## CsRbAg6Te4 (C2/m)
PBEsol results
GH: 7.26 GPa
Young's modulus (Voigt–Reuss–Hill average): 18.17 GPa
VRH Poisson's ratio: 0.251
polycrystalline longitudinal elastic wave velocity vl: 2.020 km s⁻¹
transverse sound velocity vt of the polycrystalline aggregate: 1.165 km s⁻¹
elastic Debye temperature θD: 117.1 K

## heterogenite-3R (HCoO2), (11-20) surface plane, d_slab = 11.4 Å
MACE-MPA-0 (machine-learned potential) results
surface energy: 1.22 J/m^2

## RaF2 (Fm-3m), (110) surface plane, d_slab = 11.2 Å
PBEsol results
IP: 6.19 eV

## PbCdZn2Se4 (I-4), (100) surface, 12.2 Å film
r²SCAN results
remark: doubtful: the cells may differ in a second way, such as a distortion that only some of them made, so their differences needn't come from the stated change
E_vac − E_CBM: 4.35 eV

## HfFeB4 (Cmmm), S at the B position (S_B) (site 2 of 3), substitution level 1/16
r²SCAN results
a: 7.206 Å
lattice constant b: 9.074 Å
unit cell dimension c: 3.258 Å
mean distance between the dopant and its 3 nearest neighbours: 1.877 Å
relative change in volume per atom: 3.775 %

## TiW3 (Fm-3m), neutral Ti-on-W antisite (Ti_W) (next to 8 W), 32-atom host supercell
rev-vdW-DF2 results
DOS within ~0.4 eV of EF: 0.916 states/eV per atom

## LiMgInO3 (Imm2), (010) surface plane, d_slab = 10.7 Å
PBEsol results
calculated band-gap energy: 2.28 eV

## NiCuSb2 (P-3m1), (10-10) surface plane, d_slab = 3.5 Å
PBEsol results
surface energy: 0.72 J/m^2

## Ga2Al4N5P (P3m1), neutral P-on-Al antisite (P_Al) (site 4 of 4), 36-atom cell, chemical potentials of the pure elements
PET-OMat-S (machine-learned potential) results
formation energy: 5.49 eV

## Sr2Rh4AgSn3 (P-4m2)
r²SCAN+SOC results
DOS within ~0.4 eV of EF: 0.433 states/eV per atom

## Sn5Ge3Si4 (P3m1), Sb substituting for Sn (site 4 of 5), 6.67% Sb
LDA results
remark: doubtful
M_tot per cell: 0.001 μB
maximum local spin moment: 0.000 μB

## ordered PbS0.5Se0.5 (Pm), neutral Se-on-S antisite (Se_S) (site 1 of 3), 24-atom host supercell
TASK results
calculated widest band gap in the vicinity of the Fermi level: 1.222 eV
calculated E_LUMO − E_HOMO: 1.222 eV
measured: undoped PbS0.5Se0.5 (alloy, Fm-3m): band gap 0.33 eV (300 K)

## SrMnNiGe2 (I-4m2), neutral Sr self-interstitial (Sr_i), 25-atom host supercell
r²SCAN results
DOS within ~0.4 eV of EF: 0.435 states/eV per atom
spin polarisation of the electronic states near the Fermi level: -0.05 %
M_tot per cell: 16.97 μB
maximum local spin moment: 3.589 μB

## VPt3S2Se6 (Pm), 2D slab, thickness 1 layer
rVV10 results
ΔHf: -0.31 eV/atom

## ordered HfS1.5Se0.5 (Pm), 2D slab, 3-layer slab
rVV10 results
remark: doubtful: two programs disagree under rVV10
hole effective mass (harmonic mean over directions): 0.229 m₀

## rhombohedral LiNbO3 (R3c), Lu at the Nb position (Lu_Nb), substitution level 1/8
PBEsol results
remark: doubtful: the cell isn't fully relaxed
M_tot per cell: 2 μB
maximum local spin moment: 0.439 μB